Calculated properties

Q: What does SevenNet-0 (machine-learned potential) give for ordered PbHf0.5Ti0.5O3 (P4mm)?
A: The bulk modulus K is 100 GPa.

Q: What does DFT-PBE give for Ga3PAs2 (P3m1)?
A: The bulk modulus K is 66 GPa.

Task: estimate the GFN1-xTB (tight binding) result for ordered Ga0.6Al0.4As0.8Sb0.2 (R3m).
Answer: bulk modulus K 60 GPa

Q: What does SevenNet-0 (machine-learned potential) give for Al3ScZn2O8 (R-3m)?
A: The bulk modulus K is 172 GPa.

Q: What does DFT-PBEsol give for AlB2-type tantalum diboride (P6/mmm) (using the MoB2 cell parameters)?
A: The bulk modulus K is 384 GPa.
When TaB2 (AlB2-type hexagonal, P6/mmm) is measured, the bulk modulus is 336.3 GPa (powder, equation of state from high-pressure X-ray diffraction).

Q: What does DFT-PBE give for LiBiO3 (lithium bismuthate) (R-3c)?
A: The bulk modulus K is 106 GPa.

Task: estimate the MACE-MPA-0 (machine-learned potential) result for CuCa2SbO4 (P4/mmm).
Answer: bulk modulus K 92 GPa

Q: What does PET-OMat-S (machine-learned potential) give for NiAgP (Pnma)?
A: The bulk modulus K is 125 GPa.

Task: estimate the DFT-r2SCAN result for L12 Cu3Au.
Answer: bulk modulus K 161 GPa
As measured, Cu3Au (Pm-3m) has a bulk modulus of 152 GPa.

Q: What does SevenNet-0 (machine-learned potential) give for AlFeBi2O6 (C2/m)?
A: The bulk modulus K is 119 GPa.

Q: What does DFT-r2SCAN give for rock salt cadmium oxide?
A: The bulk modulus K is 150 GPa.
In the lab, CdO (Fm-3m) shows a bulk modulus of 148 GPa (monteponite, 298 K, isothermal, K' fixed at 4).

Task: estimate the PET-OMAD-S (machine-learned potential) result for ReWO6 (P4/mbm).
Answer: bulk modulus K 168 GPa